Calculated properties

compound	symmetry	case	functional	result	experiment
In4P3As	R3m	+1.12% shear strain between [1-100] and [0001]	DFT-PBEsol	energy relative to the unstrained structure 0.278 meV atom⁻¹; τ_shear 0.305 GPa	-
ordered Mg0.5Zn0.5O	R3m	-2.4% (0001) biaxial strain	revPBE+D3	theoretical minimum direct band gap 1.879 eV	Mg0.5Zn0.5O (alloy, P63mc): band gap 4.5 eV (film)
CdZn5S5Se	P3m1	-	PBE+D3	theoretical band-gap energy 1.5 eV	-
C40 CrSi2	P6_222	under 1.5 GPa pressure	PET-OMAD-S (machine-learned potential)	lowest zone-centre optic mode frequency (negative when imaginary) 193.2 1/cm	-